DFT results

Ba₂CuO₂Cl (space group R3̄m, No. 166) was studied in PBE, where its calculated direct gap E_g,dir equals 2.346 eV. ordered Ti₀.₅Zr₀.₅N (space group P4/mmm, No. 123) was studied in PBE, where its average DOS within approximately ±0.2 eV of the Fermi level equals 0.425 states/eV per atom and its ⟨v_F⟩ equals 7.206 10⁵ m/s. Nb4TaVC2N4 (space group Cm) was studied in LDA, where its average DOS within approximately ±0.4 eV of the Fermi level equals 0.484 states/eV per atom. In5NP3As (space group Cm) was studied in GFN1-xTB (tight binding), where its G_Hill equals 22.85 GPa and its isotropic Young's modulus in the Voigt–Reuss–Hill (VRH) scheme equals 61.04 GPa. the indium gallium aluminum nitride In₃Ga₂Al₃N₈ (space group Pm, No. 6) was studied in LDA (remark: doubtful: it includes the strain energy of another functional's geometry), where its formation enthalpy equals -0.87 eV/atom. Within PBEsol, YBaCuFeO₅ (space group P4mm, No. 99) is found to have a magnetic moment of 0.50 Bohr magnetons per atom. TiSiO₄ (space group Cmmm, No. 65) (+1.5% equibiaxial strain in (010)) was studied in rigid-ion Morse (force field), where its elastic strain energy equals 8.282 meV/atom and its average in-plane normal stress (+ tensile, − compressive) equals 9.178 GPa. Within PBE, the tantalum tungsten sulfide TaWS₈ (space group P422, No. 89) is found to have an average DOS within approximately ±0.2 eV of the Fermi level of 0.269 states/eV per atom, a G_Hill of 41.16 GPa, an isotropic Young's modulus in the Voigt–Reuss–Hill (VRH) scheme of 103.6 GPa, a single-crystal elastic constant C11 of 128.0 GPa, a single-crystal elastic constant C12 of 65.37 GPa and a single-crystal elastic constant C13 of 18.60 GPa. the titanium iron telluride TiFeTe₄ (space group P2/m, No. 10) (-3% biaxial strain in (100), no Poisson relaxation) was studied in rVV10, where its mean nearest-neighbour distance equals 2.657 Å, its shortest Fe–neighbor distance in the first coordination shell equals 2.617 Å and its maximum distance from Fe to its first-shell neighbors equals 2.684 Å. Ga2CS (space group R3m) was studied in PBE, where its hole effective mass (harmonic mean over directions) equals 0.300 m₀. Within r2SCAN, SiO₂ (space group I4₁/amd, No. 141) (remark: doubtful: it includes the strain energy of another functional's geometry) is found to have a formation enthalpy of -2.84 eV/atom. In the lab, SiO2 (crII) shows a formation enthalpy of -910.7 kJ/mol (298.15 K, crystalline, low-temperature phase). the niobium iron phosphide NbFeP (space group F4̄3m, No. 216) was studied in r2SCAN, where its single-crystal elastic constant C44 equals 113.7 GPa, its Poisson's ratio ν_H in the Hill approximation equals 0.279, its longitudinal sound velocity v_l (polycrystalline) equals 7.321 km/s, its polycrystalline transverse sound velocity equals 4.052 km/s and its elastic-constant Debye temperature T_D equals 556.7 K. Within PBEsol+D3(BJ), ordered Cd₀.₅Zn₀.₅Se (space group R3̄m, No. 166) (remark: doubtful) is found to have an average DOS within approximately ±0.2 eV of the Fermi level of 0.245 states/eV per atom. Within r2SCAN, In₃As₂Sb (space group P1, No. 1) is found to have a formation enthalpy of -0.32 eV/atom. B20 NiSi (space group P213) (+1.5% uniaxial strain along [110]) was studied in SevenNet-0 (machine-learned potential), where its cell volume per atom equals 11.5 Å3/atom. Experimentally, unstrained NiSi (Pnma) has a volume of 12.10 Å³/atom (diffraction). Within MACE-MPA-0 (machine-learned potential), the cadmium zinc indium oxide CdZnIn₄O₈ (space group F4̄3m, No. 216) (+2% equibiaxial strain in (110)) is found to have an elastic strain energy of 7.332 meV/atom and an average in-plane normal stress (+ tensile, − compressive) of 4.163 GPa. the lutetium bismuth aluminum oxide LuBiAl₂O₆ (space group P4/mmm, No. 123) (under 5 GPa pressure) was studied in PBE (remark: without LO-TO splitting), where its highest phonon wavenumber at q = 0 (without LO–TO splitting) equals 804 1/cm. Within PBEsol, KTiPCl (space group R3m, No. 160) (-1.5% uniaxial strain parallel to [0001]) is found to have a magnetic moment of 0.25 Bohr magnetons per atom. 2H-SiC (+1.5% equibiaxial strain in (0001)) was studied in non-SCC DFTB (tight binding), where its cell volume per atom equals 10.9 Å3/atom. Measurements on unstrained SiC (P63mc) find a volume of 10.34 Å³/atom (diffraction). Within GLLB-SC, Zn4GeSiO8 (space group I-4) (+1.5% uniaxial strain along [001], other dimensions held) is found to have a calculated direct gap E_g,dir of 4.697 eV. Within r2SCAN, MgCdGa2Al2O8 (space group Imm2) (+1% uniaxial strain along [100]) is found to have an effective mass of electrons of 0.31 m₀. Within r2SCAN, ordered TiSi₀.₅Ge₀.₅ (space group Pmmm, No. 47) is found to have an average DOS within approximately ±0.2 eV of the Fermi level of 0.535 states/eV per atom. Co2NiSi6 (space group P-3m1) (-3.6% biaxial strain in the (0001) plane) was studied in r2SCAN (remark: without LO-TO splitting), where its highest phonon wavenumber at q = 0 (without LO–TO splitting) equals 416 1/cm. Within r2SCAN, Sc3B5As8 (space group Pm) is found to have a crystal density of 4.616 g/cm3, a mean nearest-neighbour distance of 2.123 Å, a lattice constant a of 9.020 Å, a lattice parameter b of 3.439 Å, a lattice constant c of 9.150 Å and an angle between the a and c axes of the conventional cell of 92.48 °. the Ti-W-Cu compound TiWCu₆ (space group Pmm2, No. 25) was studied in PET-OMAD-S (machine-learned potential), where its bulk modulus equals 168 GPa. the lanthanum niobium oxide La₃NbO₇ (space group Cmcm, No. 63) (+2.4% uniaxial strain parallel to [100]) was studied in PET-MAD-S 1.6 (machine-learned potential), where its cell volume per atom equals 14.9 Å3/atom. As measured, unstrained La3NbO7 (Cmcm) has a volume of 15.01 Å³/atom (diffraction). Within SevenNet-0 (machine-learned potential), the lanthanum nickel zinc antimonide La₂NiZnSb₄ (space group P4̄m2, No. 115) is found to have a cell volume per atom of 25.3 Å3/atom. Within MACE-MPA-0+D3(BJ) (machine-learned potential), KAgBrI (space group R3m) (at 0.5 GPa) is found to have a cell volume per atom of 31.0 Å3/atom. Within PBE+D3, NaNO₃ (space group R3m, No. 160) (remark: doubtful: it includes the strain energy of another functional's geometry) is found to have a formation enthalpy of -0.97 eV/atom. In experiments on NaNO3 (R-3c), the formation enthalpy is -467.9 kJ/mol (298 K). GeSi3 (space group P3m1) was studied in GFN1-xTB (tight binding), where its cell volume per atom equals 22.6 Å3/atom. Within PBE+D3, orthorhombic MgGeN2 (space group Pna21) is found to have a formation enthalpy of -0.62 eV/atom. Within PBEsol, ordered Si₀.₅Sn₀.₅ (space group Imm2, No. 44) (+2.4% equibiaxial strain in (001)) is found to have an elastic strain energy of 8.994 meV/atom and an average in-plane normal stress (+ tensile, − compressive) of 2.173 GPa.